DFT results

DFT-PBE gives Ag2ZnPbS4 (space group I-42m) (+2.4% biaxial strain in the (100) plane, other dimensions held) a mean distance to the nearest neighbour of 2.483 Å, a shortest distance from S to its first shell of neighbours of 2.412 Å and a longest distance from S to its first shell of neighbours of 2.638 Å. SevenNet-0 (machine-learned potential) gives CrZr4C2N3 (space group I4/mmm) an elastic constant C44 of 93.45 GPa, a Poisson's ratio (Hill average) of 0.283, a longitudinal speed of sound in a polycrystal of 7.392 km/s, a transverse speed of sound in a polycrystal of 4.064 km/s and an elastic Debye temperature of 588.4 K. Experiment gives unstrained Cu2CsBr3 (Cmcm) a volume of 29.52 Å³/atom (diffraction). PET-OMAD-S (machine-learned potential) gives Cu2CsBr3 (space group Cmcm) (-0.5% uniaxial strain along [010]) a volume of 27.8 Å³ per atom. PET-OMat-S (machine-learned potential) predicts that SbNi2AlO6 (space group R3) has a shear modulus (Hill average) of 104.9 GPa, a Young's modulus (Hill average) of 265.1 GPa, an elastic constant C11 of 338.3 GPa, an elastic constant C12 of 131.8 GPa, an elastic constant C13 of 106.7 GPa and an elastic constant C33 of 315.9 GPa.